DFT results

Formula, Symmetry, Case, Method, Remark, Result, observed
Mg2ZrO4, No. 141, "substitutional Na on the Mg site, 1 in 8", PBEsol, -, computed widest gap near the Fermi level 4.266 eV; computed gap between filled and empty levels 0.000 eV, -
ordered ZnSe0.75Te0.25, No. 25, "substitutional Sb on the Te site, 1 in 4", PBE0, -, computed widest gap near the Fermi level 1.377 eV; computed gap between filled and empty levels 0.000 eV, -
CdIn2O4, No. 141, "substitutional Ag on the In site, 1 in 8", sX-LDA, -, computed widest gap near the Fermi level 1.471 eV; computed gap between filled and empty levels 1.471 eV; net spin moment of the cell 2 μB; largest spin moment on one atom 0.524 μB, -
B4C, No. 8, "substitutional Ga on the C site (site 1 of 3), 1 in 12", HSE06, -, computed widest gap near the Fermi level 3.066 eV; computed gap between filled and empty levels 0.000 eV, undoped B4C (R-3m): band gap 2.09 eV (optical measurements)
FeSi-type RuSi, P213, -, rev-vdW-DF2, -, computed widest gap near the Fermi level 0.219 eV; computed gap between filled and empty levels 0.219 eV, band gap 0.31 eV (activated resistivity)
WMo2Se2Te4, No. 187, "substitutional Bi on the Te site (site 2 of 2), 1 in 16", HSE06, "doubtful: a missing or small moment may come from starting with too little spin, or none", computed widest gap near the Fermi level 0.261 eV; computed gap between filled and empty levels 0.000 eV; net spin moment of the cell 0.000 μB; largest spin moment on one atom 0.000 μB, -
Ag2HgSnS2Se2, Fmm2, -, HSE06, -, computed widest gap near the Fermi level 0.654 eV; computed gap between filled and empty levels 0.654 eV, -
PbSnSe2, -, "neutral Se on the Pb site in a sheet, 36-atom cell", HSE06, -, computed widest gap near the Fermi level 1.219 eV; computed gap between filled and empty levels 1.219 eV, -
Ba5Au2O8, No. 139, -, optB88-vdW, -, computed widest gap near the Fermi level 1.123 eV; computed gap between filled and empty levels 1.123 eV, -
YAlO2S, P4mm, -, r²SCAN+rVV10, -, computed widest gap near the Fermi level 4.047 eV; computed gap between filled and empty levels 4.047 eV, -
Zr3Ni4Sb2As2, Fmm2, -, HSE06, -, computed widest gap near the Fermi level 0.774 eV; computed gap between filled and empty levels 0.774 eV, -
Rh2O3(II)-type Al2O3, -, "substitutional Te on the Al site, 6.25% Te", GW (G₀W₀@r²SCAN), doubtful, computed widest gap near the Fermi level 2.701 eV, "undoped Al2O3 (α (sapphire), R-3c): band gap 8.8 eV"
chalcopyrite CdGeP2, -, "substitutional Se on the Ge site, 1 in 8", r²SCAN+rVV10, -, computed widest gap near the Fermi level 0.636 eV; computed gap between filled and empty levels 0.636 eV, "undoped CdGeP2 (chalcopyrite, I-42d): band gap 1.72 eV (298 K, direct)"
MgSc2GeO6, R3, "neutral Mg-on-Sc antisite (site 1 of 2), 40-atom cell", HSE06, -, computed widest gap near the Fermi level 5.726 eV; computed gap between filled and empty levels 0.155 eV; net spin moment of the cell 1 μB; largest spin moment on one atom 0.181 μB, -
KGaCr2O8, C2/m, "neutral O vacancy (site 1 of 3), 36-atom cell", HSE06, doubtful, computed widest gap near the Fermi level 2.021 eV, -
ordered Rb0.5K0.5IO3, No. 6, "neutral vacancy on the O sublattice (3-fold site), 30-atom cell", PBEsol, -, computed widest gap near the Fermi level 1.708 eV; computed gap between filled and empty levels 1.708 eV, -